- As₄GaIn₅PSb (space group Pm): PET-OMat-S (machine-learned potential) formation energy -0.19 eV per atom
- Au₂Cd₃Ni₃ (space group Pmmm), +3.38% shear deformation between [100] and [001]: PBE mean distance to the nearest neighbour 2.722 Å, shortest distance from Ni to its first shell of neighbours 2.679 Å, longest distance from Ni to its first shell of neighbours 2.959 Å
- Ag2CuSn (space group Pmm2): vdW-DF-cx calculated band gap 0.00 eV
- SnGeS2 (space group Pmn21), on the lattice of SnGeSe2: LDA calculated band gap 1.11 eV
- calcite-type magnesium carbonate, +3% (0001) biaxial strain: PET-MAD-S 1.6 (machine-learned potential) (remark: without LO-TO splitting) highest zone-center phonon frequency 1415 cm⁻¹ [experimental value: unstrained MgCO3 (R-3c): highest zone-centre phonon = 1446 cm⁻¹ (single crystal, Raman)]
- Ge₃Si₁₁ (space group Imm2), -1.5% [100] uniaxial strain: SevenNet-0 (machine-learned potential) energy relative to the unstrained cell 1.676 meV/atom, uniaxial stress, positive in tension -1.704 GPa
- HgMg₂Te₃ (space group I4̄m2): revPBE mean electron effective mass 0.12 electron masses
- La₂O₆PbSn (space group R3̄): MACE-MPA-0+D3(BJ) (machine-learned potential) shear modulus (Hill average) 36.59 GPa, Young's modulus (Hill average) 95.77 GPa, elastic constant C11 180.1 GPa, elastic constant C12 99.55 GPa, elastic constant C13 39.54 GPa, elastic constant C33 97.44 GPa
- Al₂CoIr (space group P4/mmm): MACE-MPA-0 (machine-learned potential) volume 12.7 Å³ per atom
- IPSn₂ (space group Pmc2₁), (100) plane strained biaxially by -2.25%, remaining dimensions unchanged: r2SCAN+rVV10 density of states at the Fermi level 0.214 states/eV per atom
- MgO₂Zn (space group P4̄m2), -3% (001) biaxial strain: PBEsol0 calculated smallest direct gap 4.414 eV [experimental value: MgO2Zn (alloy, P63mc): band gap = 4.5 eV (film)]
- B1 calcium monoselenide: r²SCAN calculated band gap 2.54 eV [experimental value: band gap = 3.85 eV (NaCl type, single crystal, 2 K, indirect, X conduction band to Γ valence band)]
- GeS₄Sb₂ (space group R3m), -1% [0001] uniaxial strain: LDA (remark: doubtful: the gap is so narrow that the bands may be inverted) hole mass (harmonic mean over directions) 0.118 m_e
- Nb₂O₄Se (space group C2/m), under an applied pressure of 6 GPa: PBEsol volume 20.2 Å³ per atom
- Hf₃O₈Ti (space group Amm2): LDA (remark: doubtful) hole mass (harmonic mean over directions) 1.468 m_e
- CSi₃Sn₄ (space group Pmm2): r²SCAN density 4.924 g/cm³, mean distance to the nearest neighbour 2.422 Å, lattice constant a 3.981 Å, lattice constant b 4.120 Å, lattice constant c 11.74 Å, mean distance from the C site to its 4 nearest neighbours 2.322 Å
- AlAuSeTe (space group P4/nmm): LDA density of states within about 0.2 eV of the Fermi level 0.249 states/eV per atom
- HfO₄Sn (space group P2₁/m): HSEsol calculated smallest direct gap 4.192 eV
- silicon dioxide (space group P6₂22), -0.5% [0001] uniaxial strain: Vashishta (force field) lowest optical phonon at the zone centre (negative if imaginary) -102.4 cm⁻¹
- NbSnSe2Te2, sheet: revPBE density of states within about 0.2 eV of the Fermi level 0.435 states/eV per atom
- hafnium zirconate (space group Cmmm): SevenNet-0 (machine-learned potential) volume 13.0 Å³ per atom
- BCo₁₀Ge₆ (space group P3̄1m): PBE net magnetic moment 0.22 μB per atom
- S₂Se₂TaW (space group P3m1), +1.5% (0001) biaxial strain: LDA energy relative to the unstrained cell 6.431 meV/atom, mean in-plane stress, positive in tension 3.667 GPa
- Au₂CoSn (space group Fm3̄m): MACE-MPA-0 (machine-learned potential) volume 17.7 Å³ per atom